DFT results

Cs2ScI5 (space group P4/mmm, #123), [001] axis strained by +1.5%, remaining dimensions unchanged by MS-PBEl → electron effective mass m* 3.28 m_e
BaLa2Ir (space group R-3m) by TM (remark: doubtful) → mean Fermi velocity ⟨vF⟩ 2.877 10⁵ m/s
VMo2S4 (space group C2/m, #12) by r2SCAN → volume per atom 16.5 A^3/atom [expt.: volume = 16.03 Å³/atom (diffraction)]
MoCo3Si2 (space group P4/mmm, #123) by r2SCAN → electronic DOS in a window of about ±0.2 eV centered on the Fermi energy 0.407 states/eV per atom, spin polarisation in the vicinity of the Fermi level 40.68 %, VRH shear modulus G 117.2 GPa, modulus of elasticity (Hill average) 304.5 GPa, elastic tensor component C11 367.2 GPa, elastic tensor component C12 178.7 GPa
dizirconium silicide (Zr2Si) (space group I4/mmm, #139) by SevenNet-l3i5 (machine-learned potential) → formation energy from the elements -0.66 eV atom⁻¹ [expt.: Zr2Si (I4/mcm): formation enthalpy = -210 kJ/mol (298 K)]
KCuBi2O2Se2 (space group P-4m2, #115) by TASK → computed E_gap 1.38 eV
HfNbCGe (space group P-3m1, #164) by r2SCAN → lattice constant a 3.268 Å, c 13.01 Å, theoretical density 9.825 g/cc, mean nearest-neighbour (NN) spacing 2.367 Å, d_min(Ge–first shell) 2.748 Å, longest Ge–neighbour distance in the first coordination sphere 2.820 Å
TiMoPt4Ag2 (space group P-4m2, #115) by r²SCAN+rVV10 → electronic DOS in a window of about ±0.2 eV centered on the Fermi energy 0.486 states/eV per atom, spin polarisation in the vicinity of the Fermi level 65.14 %, max. atomic spin moment ms 2.475 μ_B
1T-stannic selenide by MS-PBEl → electron effective mass m* 0.38 m_e [expt.: electron mass = 0.4 m_e (trigonal)]
Ti2Mg3Al3 (space group Pmmm) by mBEEF → electronic DOS in a window of about ±0.2 eV centered on the Fermi energy 0.457 states/eV per atom
NiGaSe2 (space group Fdd2, #43) by SOGGA → electronic DOS in a window of about ±0.4 eV centered on the Fermi energy 0.700 states/eV per atom
SrOsFeSe6 (space group P-31m, #162) by r2SCAN (remark: not the ground state) → electronic DOS in a window of about ±0.4 eV centered on the Fermi energy 0.498 states/eV per atom, spin polarisation in the vicinity of the Fermi level -9.01 %
CdPtF6 (space group P-31c, #163) by r2SCAN → formation energy from the elements -1.92 eV atom⁻¹
CaSeF6 (space group C2/m, #12) by DD-RSH-CAM → computed direct gap Eg,dir 8.680 eV, median of the energy distribution of optical transitions 12.95 eV
Li7Cu (space group Fm-3m) by WC → electronic DOS in a window of about ±0.2 eV centered on the Fermi energy 0.436 states/eV per atom
Au2AgPd7Sn2 (space group Cm, #8) by r2SCAN → volume per atom 16.4 A^3/atom
Ce4CuPt3In2 (space group Amm2, #38) by MS1 → volume per atom 22.2 A^3/atom
Fe3N8 (space group R-3m, #166), magnetic configuration: parallel by PBEsol+SOC → max. atomic spin moment ms 1.145 μ_B, largest single-atom μ_orb (magnitude) 0.062 μ_B
NpRu2Si2 (space group I4/mmm, #139) by LDA → net magnetization 0.66 μB/atom
hcp platinum (space group P6_3/mmc, #194) by r²SCAN+rVV10 (remark: doubtful) → mean Fermi velocity ⟨vF⟩ 3.883 10⁵ m/s
Mo5Ru3Ni2 (space group Cm), at 10 GPa by HSE12s → electronic DOS in a window of about ±0.2 eV centered on the Fermi energy 0.650 states/eV per atom
C5FeO5 (space group C2/c, #15) by r²SCAN+D3(BJ) → volume per atom 15.0 A^3/atom [expt.: volume = 16.01 Å³/atom (diffraction)]
lithium metaaluminate (LiAlO2) (space group P6_3/mmc, #194), P = 12 GPa by M05-2X → computed E_gap 9.06 eV
TiVNb16 (space group C2/m) by r2SCAN → computed E_gap 0.00 eV
Li2SrGeSe4 (space group I-42m), at 1.5 GPa by PBEsol → hole effective mass (harmonic mean over directions) 0.549 m_e, median of the energy distribution of optical transitions 5.178 eV
GeS3 (space group P2_1/m, #11), P = 1.5 GPa by rev-vdW-DF2 → volume per atom 20.6 A^3/atom
Cs2InBiI6 (space group Fm-3m, #225), +3% (111) biaxial strain, out-of-plane dimension fixed by TPSSh → computed E_gap 1.37 eV
Na2Li2MgZnTe4 (space group Cm, #8) by r²SCAN+rVV10 → volume per atom 26.7 A^3/atom
NbNi2 (space group Immm) by r2SCAN → formation energy from the elements -0.21 eV atom⁻¹
TaW4Mo4 (space group I4/mmm, #139) by SevenNet-0 (machine-learned potential) → elastic tensor component C44 22.30 GPa, Poisson's ratio (Hill) 0.444, polycrystalline longitudinal elastic wave velocity vl 4.498 km s⁻¹, transverse sound velocity vt of the polycrystalline aggregate 1.423 km s⁻¹, Debye temperature ΘD from the average sound velocity 190.2 K
La3AuN3 (space group P4/mmm, #123) by MACE-MPA-0 (machine-learned potential) → elastic tensor component C44 47.18 GPa, Poisson's ratio (Hill) 0.279, polycrystalline longitudinal elastic wave velocity vl 4.396 km s⁻¹, transverse sound velocity vt of the polycrystalline aggregate 2.435 km s⁻¹, Debye temperature ΘD from the average sound velocity 305.0 K
Hf3NbC2Si2 (space group P-3m1, #164), P-3m1 ordered phase, 0% dissimilar pairs by PBEsol (remark: doubtful) → ΔE vs. P3m1 order -5.801 meV atom⁻¹